Computed values

We ran rVV10 on β-GaSe (space group P63/mmc) (+2% biaxial strain in the (10-10) plane, other dimensions held) (remark: without LO-TO splitting) and found that its highest zone-center phonon frequency is 282 cm⁻¹. Experimentally, unstrained GaSe (hexagonal layered (beta), P63/mmc) has a highest zone-centre phonon of 306.4 cm⁻¹ (single crystal, Raman scattering).

We ran r²SCAN on orthorhombic AgPdSrBa (space group Amm2) (remark: without LO-TO splitting) and found that its highest zone-center phonon frequency is 122 cm⁻¹.

When tetragonal Hf2Ge (space group I4/mcm) (uniaxial strain ε = +0.5% along [110]) is calculated with PET-MAD-S 1.6 (machine-learned potential) (remark: without LO-TO splitting), the highest zone-center phonon frequency is 234 cm⁻¹.

We ran GGA-PBEsol on triclinic AlGaCdSe3Te (space group P1) (remark: without LO-TO splitting) and found that its highest zone-center phonon frequency is 356 cm⁻¹.

When monoclinic Ag2H6N2IBr (space group Pm) is calculated with GGA-PBEsol (remark: without LO-TO splitting), the highest zone-center phonon frequency is 3357 cm⁻¹.

We ran GGA-PBEsol on orthorhombic CuLa3Ge3 (space group Imm2) ((001) in-plane biaxial strain of -1%) (remark: without LO-TO splitting) and found that its highest zone-center phonon frequency is 247 cm⁻¹.

We ran PET-OMat-S (machine-learned potential) on RbMgSbBr6 (space group P312) (remark: without LO-TO splitting) and found that its highest zone-center phonon frequency is 234 cm⁻¹.

When AgAl7 (space group P-1) is calculated with PET-OMAD-S (machine-learned potential) (remark: without LO-TO splitting), the highest zone-center phonon frequency is 310 cm⁻¹.

We ran GGA-PBEsol on SrIrRhB2 (space group I-4m2) (remark: without LO-TO splitting) and found that its highest zone-center phonon frequency is 572 cm⁻¹.

We ran HSE03 on cubic SnCuRhMg (space group F-43m) (remark: without LO-TO splitting) and found that its highest zone-center phonon frequency is 261 cm⁻¹.

When cubic Al4NbLu (space group F-43m) is calculated with PBEsol+U (remark: without LO-TO splitting), the highest zone-center phonon frequency is 500 cm⁻¹.

When trigonal Ga2In2As3Sb (space group P3m1) is calculated with GGA-PBEsol (remark: without LO-TO splitting), the highest zone-center phonon frequency is 245 cm⁻¹.

We ran r²SCAN on CdHgZn5Se7 (space group R3m) (remark: without LO-TO splitting) and found that its highest zone-center phonon frequency is 240 cm⁻¹.

We ran PET-OMAD-S (machine-learned potential) on monoclinic In2CdCu2Se3S2 (space group Cm) (remark: without LO-TO splitting) and found that its highest zone-center phonon frequency is 316 cm⁻¹.

When orthorhombic Sn2GaPtBa (space group Imm2) is calculated with r²SCAN (remark: without LO-TO splitting), the highest zone-center phonon frequency is 182 cm⁻¹.

We ran HISS on C15 V2Ta ((111) in-plane biaxial strain of +1.6%) (remark: without LO-TO splitting) and found that its highest zone-center phonon frequency is 305 cm⁻¹.